Calculated properties

BaAu2SnTe4 in I222, No. 23 | rSCAN | calculated minimum direct energy gap: 0.327 eV
GeSn3S7Se in P3m1, No. 156 | HSE06 | calculated minimum direct energy gap: 1.394 eV | harmonic mean of the directional hole effective masses: 0.478 m_e
GeS2 in I-42d, at 6 GPa | evGW@r2SCAN | calculated minimum direct energy gap: 3.717 eV
AgCuHgGeS4 in I-4, No. 82, on the lattice of AgCuHgSnS4 | HSE06 | calculated minimum direct energy gap: 0.967 eV
SiSn in P-6m2, at 1.5 GPa | HSE06 | calculated minimum direct energy gap: 0.747 eV
Ba2O2Te in C2/m, No. 12 | rev-vdW-DF2 | calculated minimum direct energy gap: 1.490 eV
Nb2O2IBr3 in P1, No. 1, +3% uniaxial strain along [010], other dimensions held | optB88-vdW | calculated minimum direct energy gap: 0.632 eV
Na2HfI6 in R-3, No. 148 | evGW0@r2SCAN | calculated minimum direct energy gap: 4.344 eV
BeZnSeTe in Pmm2, +0.5% uniaxial strain along [001] | DD-r2SCANH | calculated minimum direct energy gap: 2.619 eV
In5AlP4As2 in P3m1, No. 156 | GW (G0W0 from HSE06) | calculated minimum direct energy gap: 1.410 eV
TaRuAs in F-43m, No. 216 | SCAN | calculated minimum direct energy gap: 1.120 eV
Ti2Pt2GeSi in R3m, No. 160, -1% biaxial strain in the (0001) plane | MGGAC | calculated minimum direct energy gap: 1.511 eV
CdZn3S3Se in Pmm2, No. 25 | PBEsol | calculated minimum direct energy gap: 1.394 eV
chalcopyrite MgSiAs2 in I-42d, No. 122 | DD-RSH-CAM | calculated minimum direct energy gap: 1.839 eV [experiment: band gap 1.83 eV]
GaSnIO6 in P312, No. 149 | HSE06 | calculated minimum direct energy gap: 2.328 eV
BN in F-43m | WC | calculated minimum direct energy gap: 8.804 eV [experiment: BN (hexagonal layered, P63/mmc): smallest direct gap 6.36 eV (film, 300 K, photocurrent excitation spectroscopy)]
trigonal Se in P3121, No. 152, -2% biaxial strain in the (0001) plane | HSE06+D3(BJ) | calculated minimum direct energy gap: 1.599 eV [experiment: unstrained Se (P3221): smallest direct gap 1.95 eV (at an unstated temperature)]
SrCaNI in P-3m1, No. 164 | SG4 | calculated minimum direct energy gap: 1.970 eV
BeZn3STe3 in R3m, No. 160 | HSE06 | calculated minimum direct energy gap: 2.297 eV
BaMgPF in P4/nmm | TASK | calculated minimum direct energy gap: 2.873 eV
In5SnSb3Te in P1, -2.4% uniaxial strain along [010] | HSE06 | calculated minimum direct energy gap: 0.234 eV
La4Y2O9 in P3m1, No. 156 | r2SCANh | calculated minimum direct energy gap: 5.220 eV
InAl6N7 in R3m, No. 160, +1% uniaxial strain along [0001] | r2SCAN+D3(BJ) | calculated minimum direct energy gap: 1.675 eV
CdAlPSe in R3m, No. 160 | HSE06 | calculated minimum direct energy gap: 2.359 eV
GaScIn2N4 in Cm, No. 8 | HSE06 | calculated minimum direct energy gap: 2.726 eV
MgSe in P42/mnm, No. 136, +0.8% biaxial strain in the (100) plane | evGW@r2SCAN | calculated minimum direct energy gap: 4.872 eV [experiment: unstrained MgSe (zinc blende, F-43m): band gap 4.05 eV (300 K)]
ordered AgTe0.25S1.75 in P1, No. 1, +1.2% biaxial strain in the (001) plane | DD-RSH-CAM | calculated minimum direct energy gap: 2.664 eV
BaSrGe in F-43m | HSE06 | calculated minimum direct energy gap: 0.571 eV
CuAu-ordered CuInS2 in P-4m2, -1.5% biaxial strain in the (110) plane | LC-ωPBE | calculated minimum direct energy gap: 6.174 eV | ΔE vs. the undeformed cell: 2.392 meV per atom | mean in-plane stress σ∥ (positive = tensile): -1.250 GPa [experiment: unstrained CuInS2 (chalcopyrite, I-42d): band gap 1.5 eV]
Sn3S2Se4 in P-3m1, No. 164 | HSE12s | calculated minimum direct energy gap: 1.627 eV
CsKAuP in P21/m, at 1 GPa | LDA | calculated minimum direct energy gap: 0.732 eV
CdZn3Te4 in R3m, +3% uniaxial strain along [11-20] | PBE0 | calculated minimum direct energy gap: 2.455 eV